Computed values

r2SCAN meta-GGA predicts that ordered In0.3Ga0.2Al0.5Sb0.8As0.2(102) [P1] has a surface energy per unit area of 0.6 J m-2.
In the lab, GaO(OH) (Pnma) shows a volume of 8.22 Å³/atom (293 K, diffraction). r2SCAN meta-GGA gives gallium oxyhydroxide [Pmn2_1] a cell volume per atom of 11 A^3/atom.
HSE06 hybrid DFT gives LaAlN2 [P21/c] a cell volume per atom of 15 A^3/atom.
HSE06 hybrid DFT gives Sc2Sn3Te6 [C2/m] a calculated bandgap of 0.7 eV.
r2SCAN meta-GGA gives magnesium nitride (Mg2N) [R-3m] a cell volume per atom of 15 A^3/atom.
r2SCAN meta-GGA gives Mn4Fe8GeSi3 [R-3m] a largest local moment of 2.80 μ_B, a magnetization of 0.00 T, an absolute spin polarisation at the Fermi level of 0.00 % and an energy of the lowest non-ferromagnetic order relative to the ferromagnetic state of -89 meV per magnetic atom.
HSE06 hybrid DFT gives BaSrAgInP2H2 [Pmna] a calculated Eg (direct) of 1.75 eV.
Boltzmann equation in r2SCAN+U, with Mg's mass set to 55 gives Mg2Ni3O8 [C2/m] (temperature: 300, mass of: Mg, mass: 55.0) a directionally averaged κL at 300 K from the r2SCAN+U phonon BTE with one element's mass altered of 19.05 W m-1 K-1, a κL along the highest-κL direction with one element's mass modified (BTE, r²SCAN+U, 300 K) of 22.47 W m-1 K-1, a minimum over directions of the lattice thermal conductivity κl at 300 K from r2SCAN+U Boltzmann transport with mass substitution on one element of 13.27 W m-1 K-1, a lattice thermal conductivity anisotropy ratio κ_max/κ_min at 300 K (BTE, r2SCAN+U, one element's mass changed) of 1.69, an average κL without isotope scattering at 300 K (r2SCAN+U BTE, one element's mass changed) of 19.67 W m-1 K-1 and a mean relative phonon linewidth at 300 K (BTE, r2SCAN+U, one element's mass changed) of 0.79 %.
r2SCAN meta-GGA predicts that the (20-21) facet of LaMgPt intermetallic [P-62m] has a surface energy per unit area of 1.0 J m-2.
r2SCAN meta-GGA gives thallium titanium oxide (Tl2Ti2O7) [Fd-3m] a cell volume per atom of 12 A^3/atom.
r2SCAN meta-GGA predicts that the (102) facet of titanium cobalt beryllium silicide (Ti2Co4BeSi) [I4_1/amd] has a surface energy per unit area of 2.6 J m-2.
the Boltzmann equation for a metal (on r2SCAN's electron-phonon coupling, with PBEsol's spin-orbit correction) gives MnP-type WP [Pnma] a r2SCAN electron mean free path at 300 K, including any spin-orbit correction of 4.4 nm, a resistivity due to phonon scattering at 300 K, calculated with the r2SCAN functional and any correction for spin-orbit interaction of 43.67 uOhm cm, an electrical resistivity of a square nanowire 8 nm wide at 300 K of 46.0 uOhm cm, an electron transport relaxation time τtr at 300 K (Drude model, r2SCAN, incl. any SOC correction) of 8.9 fs, a resistivity anisotropy ρ_max/ρ_min (r2SCAN, with any spin-orbit correction) of 2.44 and a minimum over directions of the phonon-limited resistivity ρ at 300 K (r2SCAN, with SOC correction if any) of 32.59 uOhm cm.
r2SCAN meta-GGA gives the (2-1-11) facet of niobium germanide (Nb19Ge5) [P-3] a surface energy per unit area of 2.3 J m-2.
r2SCAN meta-GGA gives hexagonal close-packed aluminum a net spin moment of 0.0 μ_B/atom.
r2SCAN meta-GGA predicts that cesium magnesium chloride (Cs2MgCl4) [Pnma] has a volumetric mass density of 2.93 g/cc, a decomposition energy (negative if stable) of 15 meV/atom and a cohesive energy Ec of 3.44 eV per atom.
r2SCAN+U gives SrPb2Zn3W2O12 [I4_1/acd] a formation energy from the elements of -2.1 eV per atom.